Calculated properties

| crystal | space group | case | theory | result | observed |
|---|---|---|---|---|---|
| SmAgAs2 | Pnma | - | DFT (r2SCAN) | bulk modulus B 83 GPa | - |
| CaIr4Zn8 | I4/mmm | neutral Zn monovacancy, Zn-rich regime | DFT (r2SCAN) | formation enthalpy 1.16 eV | - |
| HfAu2Zn | Fm-3m | (110) surface | DFT (r2SCAN) | surface energy 1.42 J/m² | - |
| YPdPb | P-62m | - | BEEF-vdW | average volume per atom 23.6 A^3/atom | - |
| pyrite-type palladium diantimonide | - | neutral Sb monovacancy, Sb-rich regime | DFT (r2SCAN) | formation enthalpy 1.99 eV | - |
| Cs2SnAs2Se9 | P21 | - | r2SCAN+rVV10 | rigidity modulus 6 GPa; Young's modulus E 17 GPa | - |
| CsYW2O8 | C2/c | - | DD-r2SCANH with spin-orbit coupling | calculated bandgap energy 5.84 eV | - |
| Ba2ZnS3 | Pnma | - | hybrid DFT (HSE06) | calculated smallest direct gap 2.91 eV | band gap 3.18 eV (powder, optical absorption spectrum) |
| Sr2FeO3 | Immm | - | DFT (r2SCAN) | maximum local magnetic moment 3.30 Bohr magnetons; saturation magnetization 0.00 T; E(lowest non-FM order) − E(FM) -120 meV per magnetic atom | Sr2FeO3 (phase not stated): ordered moment 3.1 μB (for Fe) |
| PbZn7(O2)8 | R-3 | - | r2SCANh | average volume per atom 10.3 A^3/atom | - |
| TaSiAs | P4/nmm | - | r2SCAN+rVV10 | calculated density 9.84 g cm⁻³; decomposition energy ΔEd (compound minus competing phases) -50 meV atom⁻¹; atomisation energy per atom 5.98 eV/atom; N(EF) 0.24 per eV per atom | - |
| Mg2Co2I | P63/mmc | (0001) surface plane | DFT (r2SCAN) | work function φ 4.48 eV | - |
| As4S3 | R-3m | - | r2SCAN+rVV10 | average volume per atom 21.6 A^3/atom | As4S3 (Pnma): volume 26.08 Å³/atom (diffraction) |
| ThScGe4 | Amm2 | (102) surface plane | RPBE | RPBE ΔE_ads(*N) -1.07 eV | - |
| CuBe2GaSe4 | I-42m | - | r2SCAN+rVV10 | net magnetic moment μ 0.00 μ_B/atom | - |
| Mo2Ni3Si Laves phase | - | (11-22) surface plane | DFT (r2SCAN) | surface energy 2.86 J/m² | - |
| Lu2RhHg | P4/mmm | (102) surface plane | DFT (r2SCAN) | work function φ 3.61 eV | - |
| CaHf2P3 | P-3m1 | (10-12) surface | DFT (r2SCAN) | r²SCAN adsorption energy E_ads of molecularly adsorbed NH3 -1.15 eV | - |
| MnFeCo2 | P4/mmm | neutral Co monovacancy | DFT (r2SCAN) | total magnetic moment change ΔM upon vacancy formation -1.75 Bohr magnetons | - |
| Ta5Ge2As | I4/mcm | - | DFT (r2SCAN) | rigidity modulus 106 GPa; Young's modulus E 274 GPa | - |
| Li3LaP2 | P-3m1 | (01-12) surface | DFT (r2SCAN) | surface energy 0.76 J/m² | - |
| CrNb8Mo3O32 | P1 | (01-2) surface plane, spin polarisation off | DFT (r2SCAN) | surface energy 0.53 J/m² | - |
| Hf3O | R-3c | (0001) surface plane | DFT (r2SCAN) | surface energy 2.02 J/m² | - |
| Cu7Ge | P21/m | - | DFT (r2SCAN) | rigidity modulus 49 GPa; Young's modulus E 134 GPa | - |